First-principles data

| Crystal | Symmetry | System | Functional | Theoretical bandgap energy [eV] | expt. |
|---|---|---|---|---|---|
| MgSnO2 | Pmm2 | on the lattice of CdSnO2 | HSE06@PBE | 2.28 | - |
| B3Al2Sb5 | Imm2 | - | PBEsol | 0.00 | - |
| cadmium monosulfide | P6_3/mmc | - | PBE0@PBE | 2.05 | CdS (P63mc): band gap = 2.42 eV |
| Mg3CdO4 | Pm-3m | - | r2SCAN | 1.83 | - |
| Be3CdS2Te2 | R3m | lattice fixed to that of Be3ZnS2Te2 | B3LYP | 2.83 | - |
| GaAlN2 | P3m1 | - | LDA | 2.89 | - |
| CdI2-type hafnium(IV) sulfide | - | - | GW (G₀W₀@PBE) | 1.77 | band gap = 1.96 eV (n-type) |
| YH3O3 | P63/m | on the lattice of GdH3O3 | r2SCAN | 4.18 | - |
| 3R-MoSSe | R3m | under biaxial strain of +2% in the (0001) plane, other dimensions fixed | HSE06@PBE | 1.12 | MoSSe (Janus 1H monolayer, P3m1): optical gap = 1.75 eV (monolayer, 77 K, photoluminescence) |
| SnSi3C2Ge2 | Cm | - | MS2 | 0.00 | - |
| Ga2PAs | P3m1 | +3% biaxial strain in the (0001) plane | PBE0@PBE | 1.78 | unstrained Ga2PAs (alloy, F-43m): band gap = 2.0 eV (300 K) |
| tin(II) oxide | Pmn2_1 | -2% (010) biaxial strain | HSE03 | 1.90 | unstrained SnO (P4/nmm): band gap = 0.7 eV |
| MgO | Fm-3m | - | HSE06 | 6.16 | band gap = 7.77 eV (reflectance) |
| zinc-blende ZnS | F-43m | - | HSE06@PBE | 3.31 | band gap = 3.54 eV (sphalerite, 298 K) |
| cubic barium metastannate | - | - | HSE06 | 1.97 | band gap = 3.17 eV (cubic perovskite, single crystal, 5 K, optical absorption) |
| scheelite zirconium orthogermanate | - | -1.2% (110) biaxial strain | PBEsol | 3.93 | - |
| titanium(IV) oxide | P4_2/nmc | lattice fixed to that of ZrO2 | HSE03 | 2.79 | unstrained TiO2 (anatase, I41/amd): band gap = 3.2 eV |
| Cu2SSe | P3m1 | +1.5% [0001] uniaxial strain | PBEsol+SOC | 0.00 | - |
| Pb2SeS | P4/mmm | +2.4% uniaxial strain along [001], other dimensions held | PBE | 0.41 | unstrained PbS0.5Se0.5 (alloy, Fm-3m): band gap = 0.33 eV (300 K) |
| cubic calcium metastannate | - | at 1.5 gigapascals | HSEsol | 3.47 | CaSnO3 (orthorhombic perovskite) at ambient pressure: band gap = 4.4 eV |
| ScAlN2 | Pna2_1 | - | PBEsol | 2.93 | - |
| KAs4O6I | P6/mmm | - | HSE06@PBE | 3.40 | - |
| α-quartz silicon(IV) oxide | - | +1.2% [0001] uniaxial strain | PBEsol | 5.68 | unstrained SiO2 (quartz, P3121): band gap = 9.0 eV (approximate) |
| VHfZrNbO8 | I-4 | at 3 gigapascals | r2SCAN+D3(BJ) | 0.84 | - |